| formula | symmetry | system | observed | theory | result |
|---|---|---|---|---|---|
| α-HgS | - | -0.75% isotropic strain within the (11-20) plane | - | LDA | elastic strain energy 0.766 meV atom⁻¹; avg. in-plane stress (+ = tension) -0.776 GPa |
| RhGa2Al6 | P-62m | - | - | HSE03+SOC | average volume per atom 16.4 Å³/atom |
| beta-WB | Cmcm | - | WB (I41/amd): volume = 10.27 Å³/atom (diffraction) | r2SCAN+SOC | average volume per atom 10.3 Å³/atom |
| CrS | P6_3/mmc | - | - | PBEsol+DMFT | largest paramagnetic-state d-shell local moment at long times 2.846 Bohr magnetons; max. d-shell μ_inst 3.216 Bohr magnetons |
| C2H18CdN2O12S2 | P-1 | - | volume = 9.09 Å³/atom (293 K, diffraction) | rVV10 | average volume per atom 9.1 Å³/atom |
| AlAu5P | P4/mmm | - | - | OFR2 | density of electronic states g(E) within roughly 0.2 eV on either side of the Fermi level 0.346 states/eV per atom |
| CdHfF6 | P3 | - | - | PBEsol | average volume per atom 16.6 Å³/atom |
| Cr7Se8 | C2/m | - | - | v2-sregTM | density of electronic states g(E) within roughly 0.4 eV on either side of the Fermi level 0.531 states/eV per atom; spin polarisation near the Fermi level 25.51 %; largest atomic spin magnetic moment 3.253 Bohr magnetons |